We ran PET-MAD-S 1.6 (machine-learned potential) on rhombohedral GaAl₄N₂As₃ (R3m) ((0001) in-plane biaxial strain of +1.5%) and found that its frequency of the lowest Γ-point optical mode (negative values denote imaginary frequencies) is 55.14 1/cm.
We ran GGA-PBEsol on cubic lutetium trifluoride (Pm3̄m) (initial space group R3̄c) and found that its static dielectric constant ε0 is 6.5. When LuF3 (Pnma) is measured, the static permittivity is 9.629 (along b, 295 K, polarized infrared reflectance).
We ran LC-ωPBE on tetragonal Ba₄Sb₂O (I4mm) (with the lattice vectors of Sr₄Sb₂O) and found that its calculated Eg is 4.87 eV.
When monoclinic nickel(II) tungstate (P2/c) ((100) in-plane biaxial strain of +1.5%) is calculated with SevenNet-l3i5 (machine-learned potential) (remark: not the ground state), the volume per atom is 11.4 A^3/atom. In the lab, unstrained NiWO4 (P2/c) shows a volume of 10.65 Å³/atom (diffraction).
We ran PET-OMat-S (machine-learned potential) on tetragonal Ti₄PtAg (P4/mmm) and found that its frequency of the lowest Γ-point optical mode (negative values denote imaginary frequencies) is 77.18 1/cm.
When rhombohedral Y₆BiO₁₂ (R3̄) ((112̄0) in-plane biaxial strain of -4.5%) is calculated with vdW-DF2, the N(E) within ~0.4 eV of EF is 0.494 states/eV per atom.
When orthorhombic CsBrF₂ (Pnnm) (at 2 gigapascals) is calculated with r2SCAN+D4 (remark: without LO-TO splitting), the maximum zone-center phonon frequency (no LO-TO splitting) is 450 1/cm.
When Ra2YMoO6 (Fm-3m) (-1.5% biaxial strain in the (001) plane) is calculated with PET-MAD-S 1.6 (machine-learned potential), the frequency of the lowest Γ-point optical mode (negative values denote imaginary frequencies) is 34.71 1/cm.